Simulation summary

We ran HSE on brownmillerite In₂Ba₂O₅ and found that its computed largest eigenvalue gap in the neighborhood of the Fermi level is 2.285 eV and its computed HOMO-LUMO energy gap ΔEHL is 2.285 eV. Measurements on it find an optical gap of 2.94 eV (at an unstated temperature, by diffuse reflectance spectroscopy, on a polycrystal).
When the (100) facet of Zr₂ZnAl intermetallic in I4/mmm, tetragonal (6.4 Å film) is calculated with r²SCAN+SOC, the electron work function is 3.71 eV.
We ran r²SCAN-L on hafnium replacing tantalum (Hf_Ta) in TaVMo₆ intermetallic in P4/mmm, tetragonal (1 in 4) and found that its density of electronic states g(E) within roughly 0.4 eV on either side of the Fermi level is 0.566 states/eV per atom.
When Cu2GeO3 in Cc is calculated with HSE, the computed lowest direct band-gap energy E_dir is 1.766 eV.